compound & space group & method & volume [Å³ per atom] & measured \\
\hline
Sb$_2$As$_2$OSe$_2$S$_3$ & P2$_1$ & r2SCAN+D4 & 24.6 & - \\
Na$_2$Dy$_2$Cu$_4$Sc$_2$S$_9$ & C2/m & r2SCAN & 19.4 & - \\
LiMg$_{10}$O$_9$(OH)F$_2$ & R$\bar{3}$m & r2SCAN+rVV10 & 9.2 & - \\
Cu2RhSiS4 & I-42m & HSE06 & 18.4 & - \\
LiAg$_2$VS$_4$ & I$\bar{4}$ & r2SCAN+rVV10 & 21.1 & - \\
RbY3(CN2)5 & P21/m & r2SCAN & 13.7 & - \\
HfPt$_5$Sb$_2$ & I4/mmm & r2SCAN & 20.7 & - \\
B-V$_2$O$_5$ & - & r2SCAN+rVV10 & 10.1 & V2O5 (Pmmn): volume = 12.80 Å³/atom (292 K, diffraction) \\
BaPtGe & P-6m2 & r2SCAN & 26.6 & BaPtGe (P213): volume = 25.59 Å³/atom (diffraction) \\
SmBr$_2$F & R3m & rev-vdW-DF2 & 25.0 & - \\
PdRuSbTe3 & Pca21 & r2SCAN+rVV10 & 22.8 & - \\
HfGeSi & Cmcm & PBEsol & 16.6 & - \\
HfMnSi & P$\bar{6}$2m & r2SCAN & 15.7 & - \\
Co$_2$TiSi & Fm$\bar{3}$m & r2SCAN & 11.6 & - \\
Ti2Ir3Ga & C2/m & PBEsol & 14.3 & - \\
Ag$_{16}$PbMg$_8$Si$_7$Se$_{32}$ & P$\bar{4}$2m & HSEsol & 24.8 & - \\